Calculated properties

SevenNet-l3i5 (machine-learned potential) predicts that ScGaP2O8 [P-4, #81] has a bulk modulus K of 19 GPa.
HSE06@PBE predicts that ordered Sn0.5Ge0.5Se0.25Te0.75 [Pm, #6] (remark: doubtful: the step to a band edge, which was taken from another method's bands, may not hold here) has a theoretical band gap of 0.39 eV.
PET-MAD-S 1.6 (machine-learned potential) gives BaMg4Y [P-6m2, #187] a bulk modulus K of 27 GPa.
PBEsol predicts that InGaAlAs3 [P3m1, #156] has an atomic volume of 24.6 Å³/atom.
PBEsol+D3(BJ) gives the (11-20) MgZn2S2Se surface [P3m1, #156] (thickness t = 5.9 Å) a theoretical band gap of 2.53 eV.
PBEsol gives Mn2Fe3 [C2/m, #12] (remark: doubtful: it includes the strain energy of another functional's geometry) an E_form of 0.05 eV/atom.
PBE0@PBE gives a 2D form of AsSbSTe2 [R3m, #160] (2 monolayers) a theoretical band gap of 1.37 eV.
PBE predicts that Rb2PdHgI6 [I4/mmm, #139] has an E_form of -0.86 eV/atom.
LDA gives a neutral Al vacancy (next to 1 Al and 3 Se) in a sheet of Al2SeS (36-atom cell) (remark: doubtful) a net μ_spin per cell of 0.000 μB and a largest local spin magnetic moment μ_spin of 0.000 μB.
PBEsol predicts that the (11-20) Ti2Co2NiSi4 surface [P3m1, #156] (thickness t = 5.6 Å) has a specific surface energy of 1.95 J m⁻².
PBE predicts that CuAu-I Al0.5Ga0.5As has a cell length a of 4.060 angstrom and a cell parameter along the c axis of 5.728 angstrom.
PW91 gives ordered NbAs0.5P0.5 [Imm2, #44] (remark: doubtful) a N(E) within ~0.2 eV of EF of 0.174 states/eV per atom and an avg. Fermi velocity vF of 3.101 10⁵ m/s.
PBE predicts that Mo [Im-3m] has an atomic volume of 15.8 Å³/atom. Measurements on Mo (Im-3m) find a volume of 15.59 Å³/atom (diffraction).
PET-OMAD-S (machine-learned potential) predicts that KCu3S2 [C2/m, #12] has an atomic volume of 17.2 Å³/atom. Experimentally, it has a volume of 18.23 Å³/atom (diffraction).
HSE06 predicts that ordered Sn0.5Ge0.5S1.75Se0.25 [P3m1, #156] (remark: doubtful: it includes the strain energy of another functional's geometry) has a formation energy referenced to the P3m1 phases of Sn4S7Se and Ge4S7Se of 35.82 meV/atom.
PBEsol predicts that the (110) Na2CdSi surface [F-43m, #216] (thickness t = 7.4 Å) has a work function φ of 2.72 eV.
rSCAN gives phenacite-type Ge3N4 a theoretical largest spacing between adjacent energy levels near the Fermi level of 2.335 eV and a theoretical gap between the highest occupied and lowest unoccupied levels of 2.335 eV.
PBE gives the (100) W3Ge2Si4 surface [Fmm2, #42] (thickness t = 6.9 Å) a theoretical band gap of 0.00 eV.
PET-OMat-S (machine-learned potential) gives Ga2NP [R3m, #160] an atomic volume of 16.1 Å³/atom.
PBE+D3(BJ) predicts that a sheet of Bi4S3Se3 [C2/m] (2 layers) has an EA of 5.17 eV.
PET-OMAD-S (machine-learned potential) predicts that Pd6SiGe2 [P-6, #174] has a polycrystalline shear wave velocity of 2.092 km/s and a θD from the mean sound velocity of 288.3 K.
HSE06@PBE gives the (110) HfGeTe4 surface [Cmc2_1, #36] (thickness t = 3.8 Å) a theoretical direct band gap of 1.886 eV.
PBE predicts that the (10-10) surface of Hf2InC MAX phase [P63/mmc] (14.4 Å film) has a specific surface energy of 2.35 J m⁻².
HSE06@PBE gives a 2D form of ordered GeS0.5Se0.25Te0.25 [Pm, #6] (1L nanosheet) (remark: doubtful) an EA of 3.53 eV.